Computed values

Within r2SCAN meta-GGA, C5Mo2Si2Ta (space group #156) is found to have a heat of formation of 0.08 eV per atom.

Within DFT-LDA, MoOBr4 (space group I4) is found to have a calculated direct gap E_g,dir of 0.363 eV.

Within MACE-MPA-0 (machine-learned potential), Ca3O4Zn (space group #38) is found to have a bulk modulus B of 66 GPa.

LuCoGaO4 (space group Cm) (at 3 GPa) was studied in r2SCAN meta-GGA, where its calculated bandgap energy equals 1.23 eV.

Within TPSS, Cu2CdSiSSe3 (space group Cm) (remark: doubtful: it includes the strain energy of another functional's geometry) is found to have a heat of formation of -0.36 eV per atom.

Within rVV10, SbGaSe2Te (space group R3m) (at 8 GPa) is found to have a calculated bandgap energy of 0.00 eV.

Within DFT-LDA, Au3Pt4 (space group #146) (remark: doubtful: it includes the strain energy of another functional's geometry) is found to have a heat of formation of 0.08 eV per atom.

Mn6Te5S (space group R32) was studied in DFT (PBEsol) (remark: not the ground state), where its crystal density equals 7.071 g/cm³, its mean nearest-neighbour distance equals 2.573 angstrom, its unit cell dimension a equals 6.926 angstrom, its c-axis lattice parameter equals 16.95 angstrom and its mean distance d_avg of the 8 nearest atoms from the Mn site equals 2.745 angstrom.

Within PET-OMAD-S (machine-learned potential), AgAlF6 (space group #148) (-2% axial strain in the [0001] direction) is found to have an average volume per atom of 12.1 Å³ per atom.

Within DFT (PBEsol), Fe6Cu3PdNi2 (space group P4/mmm) (-2.25% biaxial strain in the (001) plane, other dimensions held) is found to have a calculated bandgap energy of 0.00 eV.

Cd2P2Sr (space group #164) was studied in DFT (PBEsol), where its calculated bandgap energy equals 0.77 eV. In experiments on it, the band gap is 1.29 eV (a direct gap, at 298 K, by photoluminescence, on a powder).

Within rSCAN, NaBaVF6 (space group P312) (-1% biaxial strain in the (0001) plane) (remark: doubtful: the k-points may have missed a band edge, or a crossing of bands) is found to have a calculated bandgap energy of 1.08 eV.